CsCu3O2 (P-3m1); an independent-particle absorption spectrum (r2SCAN, shifted to HSE06's gap); ion-clamped dielectric constant within the independent-particle approximation (IPA) 4.14; IPA birefringence Δn(0) in the static limit 0.319; index of refraction n(λ → ∞) at the independent-particle level 2.04; ν_d 9.1; polarization anisotropy of the absorption onset 1.04 eV; theoretical optical absorption edge minus bandgap 0.15 eV
monoclinic AgI₂ (P2₁/c); r2SCAN+rVV10 with independent particles and HSE06's gap; ion-clamped dielectric constant within the independent-particle approximation (IPA) 6.92; polarization anisotropy of the absorption onset 0.18 eV; theoretical maximum solar cell efficiency for a film 500 nm thick 16.3 %
hexagonal LiNa₂As (P6₃/mmc); r2SCAN with independent particles and r2SCAN's gap; ion-clamped dielectric constant within the independent-particle approximation (IPA) 6.90; polarization anisotropy of the absorption onset 0.60 eV
rhombohedral Sn₃S₂Cl₂ (R3̄m); r2SCAN+rVV10 with independent particles and r2SCAN+rVV10's gap; ion-clamped dielectric constant within the independent-particle approximation (IPA) 11.90; polarization anisotropy of the absorption onset 0.28 eV
tetragonal Ti₂BaNa₂N₄ (I4₁/acd); r2SCAN with independent particles and HSE06's gap; ion-clamped dielectric constant within the independent-particle approximation (IPA) 5.59; ν_d 10.7; polarization anisotropy of the absorption onset 0.06 eV; theoretical maximum solar cell efficiency for a film 500 nm thick 4.5 %; α(589 nm) 0.00 per μm
orthorhombic GaO (Imm2); r2SCAN+rVV10 with independent particles and HSE06's gap; ion-clamped dielectric constant within the independent-particle approximation (IPA) 3.90; ν_d 15.7; polarization anisotropy of the absorption onset 2.16 eV; theoretical maximum solar cell efficiency for a film 500 nm thick 4.4 %; α(589 nm) 0.00 per μm
monoclinic BaLiBS₃ (P2₁/c); r2SCAN+rVV10 with independent particles and HSE06's gap; ion-clamped dielectric constant within the independent-particle approximation (IPA) 4.62; ν_d 19.0; polarization anisotropy of the absorption onset 0.26 eV; theoretical maximum solar cell efficiency for a film 500 nm thick 0.7 %; α(589 nm) 0.00 per μm
rhombohedral NbNaTe₂ (R3m); r2SCAN+rVV10 with independent particles and G0W0's gap; ion-clamped dielectric constant within the independent-particle approximation (IPA) 13.45; polarization anisotropy of the absorption onset 0.44 eV
tetragonal Sn₂LaNaS₄ (I4̄m2), gap: own, wavelength: 589, thickness: 500; r2SCAN with independent particles and r2SCAN+rVV10's gap; ion-clamped dielectric constant within the independent-particle approximation (IPA) 14.33
rhombohedral ordered SnTe₀.₅Se₀.₅ (R3m); r2SCAN with independent particles and G0W0's gap; ion-clamped dielectric constant within the independent-particle approximation (IPA) 43.01; polarization anisotropy of the absorption onset 0.01 eV; theoretical maximum solar cell efficiency for a film 500 nm thick 0.5 %
monoclinic AuRbBrCl₂ (C2/m); r2SCAN+rVV10 with independent particles and HSE06's gap; ion-clamped dielectric constant within the independent-particle approximation (IPA) 6.71; polarization anisotropy of the absorption onset 0.57 eV; α(589 nm) 45.99 per μm
monoclinic NbOBrCl (C2), gap: HSE06, wavelength: 589, thickness: 500; r2SCAN+rVV10 with independent particles and HSE06's gap; ion-clamped dielectric constant within the independent-particle approximation (IPA) 5.43
KSr2Ca2Ta3S12 (I-42d); r2SCAN with independent particles and HSE06's gap; ion-clamped dielectric constant within the independent-particle approximation (IPA) 4.68; ν_d 11.4; polarization anisotropy of the absorption onset 0.10 eV; α(589 nm) 0.00 per μm
tetragonal CdSiSe₂S (P4₂/mnm); r2SCAN with independent particles and HSE06's gap; ion-clamped dielectric constant within the independent-particle approximation (IPA) 4.99; ν_d 14.6; polarization anisotropy of the absorption onset 0.02 eV; theoretical maximum solar cell efficiency for a film 500 nm thick 1.1 %; α(589 nm) 0.00 per μm
Be8P2Se5 (P42/nmc); an independent-particle absorption spectrum (r2SCAN+rVV10, shifted to HSE06's gap); ion-clamped dielectric constant within the independent-particle approximation (IPA) 6.52; IPA birefringence Δn(0) in the static limit 0.030; index of refraction n(λ → ∞) at the independent-particle level 2.55; polarization anisotropy of the absorption onset 1.43 eV; theoretical optical absorption edge minus bandgap 1.08 eV
monoclinic Cu₂SiS₃; r2SCAN+rVV10 with independent particles and HSE06's gap; ion-clamped dielectric constant within the independent-particle approximation (IPA) 7.23; polarization anisotropy of the absorption onset 0.17 eV; theoretical maximum solar cell efficiency for a film 500 nm thick 10.3 %; α(589 nm) 0.00 per μm
tetragonal Cd₃Li₂SiAs₄ (I4̄2m); r2SCAN with independent particles and r2SCAN's gap; ion-clamped dielectric constant within the independent-particle approximation (IPA) 13.13; polarization anisotropy of the absorption onset 0.21 eV
tetragonal PdAg₂Cl₄ (P4/mmm); r2SCAN+rVV10 with independent particles and HSE06's gap; ion-clamped dielectric constant within the independent-particle approximation (IPA) 4.34; polarization anisotropy of the absorption onset 1.47 eV; theoretical maximum solar cell efficiency for a film 500 nm thick 2.9 %; α(589 nm) 0.00 per μm
tetragonal NbO₅P; r2SCAN+rVV10 with independent particles and HSE06's gap; ion-clamped dielectric constant within the independent-particle approximation (IPA) 3.78; ν_d 32.1; polarization anisotropy of the absorption onset 0.01 eV; α(589 nm) 0.00 per μm
beta-ZrNCl; r2SCAN+D4 with independent particles and r2SCAN+D4's gap; ion-clamped dielectric constant within the independent-particle approximation (IPA) 5.68; polarization anisotropy of the absorption onset 0.02 eV [experiment: electronic permittivity 5 (in the basal plane, optical reflectivity)]
β-WSnO₄; r2SCAN with independent particles and HSE06's gap; ion-clamped dielectric constant within the independent-particle approximation (IPA) 4.23; ν_d 24.3; polarization anisotropy of the absorption onset 0.00 eV; α(589 nm) 0.00 per μm
orthorhombic InLiK₂P₂ (Ibam); r2SCAN+rVV10 with independent particles and r2SCAN+rVV10's gap; ion-clamped dielectric constant within the independent-particle approximation (IPA) 6.93; polarization anisotropy of the absorption onset 0.35 eV
Rb4Au3H (Im-3m); r2SCAN+rVV10 with independent particles and r2SCAN+rVV10's gap; ion-clamped dielectric constant within the independent-particle approximation (IPA) 5.86; polarization anisotropy of the absorption onset 0.00 eV
orthorhombic BiNH₂S (Immm); r2SCAN with independent particles and optB86b-vdW's gap; ion-clamped dielectric constant within the independent-particle approximation (IPA) 12.63; polarization anisotropy of the absorption onset 0.93 eV